Formula, Space group, Theory, Result, measured
C15 NbCr2, Fd-3m, r²SCAN+rVV10, net magnetic moment 0.00 μB/atom, -
IrSi₃, "P6₃mc, no. 186", LAK, volume 15.6 Å³/atom, volume = 13.57 Å³/atom (diffraction)
Zn₂Ca, "Imma, no. 74", revPBE, volume 22.1 Å³/atom, -
InN, -, rVV10, volume 16.3 Å³/atom, volume = 15.39 Å³/atom (diffraction)